Computed values

compound	space group	system	experiment	method	result
Ti₂Mo₅	Fmmm	tantalum on the molybdenum site (next to 6 Mo and 2 Ti), doped with 10% tantalum	-	GGA-PBEsol	lattice constant a 3.141 Å; lattice constant b 4.511 Å; lattice constant c 30.74 Å; mean distance from the doped site to its 8 nearest neighbours 2.771 Å; change in volume per atom 1.243 %
AgAl	R3̄m	-	a = 2.975, c = 26.884 Å (diffraction)	GGA-PBE	lattice constant a 2.959 Å; lattice constant c 26.96 Å; density 6.571 g/cm³; mean distance to the nearest neighbour 2.758 Å; shortest distance between two atoms 2.758 Å